Computed values

When Sn₂PbCaO₆ in Pmm2 (at 3 GPa) is calculated with HSE06@PBE, the calculated smallest direct gap is 4.314 eV.
When CdLaPS in R-3m (+1.8% shear strain between [0001] and [1-100]) is calculated with optB88-vdW, the calculated smallest direct gap is 0.643 eV.
When platinum dinitride in Pa-3 (+1.6% biaxial strain in the (001) plane) is calculated with HSE06, the calculated smallest direct gap is 2.467 eV, the directionally averaged hole effective mass (harmonic mean) is 0.256 m_0, the strain-induced change in total energy is 12.87 meV/atom and the mean biaxial stress (tension positive) is 13.57 GPa.
When MoBiN₃ in Ama2 (+2% uniaxial strain along [100]) is calculated with RS-DDH, the calculated smallest direct gap is 1.590 eV.
When AgRb₃H₄ in Imm2 is calculated with HSE06, the calculated smallest direct gap is 3.080 eV.
When C₂₄H₂₀O₄ in P2₁/c is calculated with optB88-vdW, the calculated smallest direct gap is 0.425 eV.
We ran HSE06@PBE on CdRbCO₃F in P-6m2 and found that its calculated smallest direct gap is 3.512 eV. Experiment gives it an optical gap of 5.05 eV (powder, diffuse reflectance).
We ran r2SCANh on Hg₄ZnMgSe₆ in Cm and found that its calculated smallest direct gap is 0.751 eV.
We ran B1WC on CdI2-type hafnium(IV) selenide (+3% uniaxial strain along [1-100]) and found that its calculated smallest direct gap is 2.079 eV. Experiment gives unstrained HfSe2 (1T, P-3m1) a smallest direct gap of 2.02 eV (reflectivity).
When zinc blende ZnTe is calculated with PBEsol+D3(BJ), the calculated smallest direct gap is 1.445 eV. In experiments on it, the band gap is 2.25 eV (cubic, 300 K).
When HfZn₂Se₄ in I-42m is calculated with GW (G₀W₀@HSE06), the calculated smallest direct gap is 3.219 eV.
When TaLaBa₂O₆ in R-3 (-0.5% biaxial strain in the (11-20) plane) is calculated with PBEsol (remark: doubtful: the cells may differ in a second way, such as a distortion that only some of them made, so their differences needn't come from the stated change), the calculated smallest direct gap is 3.734 eV.
When triberyllium dinitride in P6₃/mmc (+3% biaxial strain in the (0001) plane) is calculated with HSE06, the calculated smallest direct gap is 5.923 eV, the directionally averaged hole effective mass (harmonic mean) is 0.744 m_0, the strain-induced change in total energy is 20.96 meV/atom and the mean biaxial stress (tension positive) is 15.87 GPa. In the lab, Be3N2 (Ia-3) shows a band gap of 3.8 eV (film, ellipsometry).
When C₂H₂Cl₄ in P2₁/c (at 2 GPa) is calculated with MN12-SX, the calculated smallest direct gap is 6.650 eV.
When In5Al3P4Sb4 in R3m (+0.8% biaxial strain in the (0001) plane) is calculated with HSEsol, the calculated smallest direct gap is 0.229 eV, the strain-induced change in total energy is 1.455 meV/atom and the mean biaxial stress (tension positive) is 1.041 GPa.
When C2I4O2Pt2 in C2/c (-2.25% biaxial strain in the (001) plane, other dimensions held) is calculated with rVV10, the calculated smallest direct gap is 1.393 eV.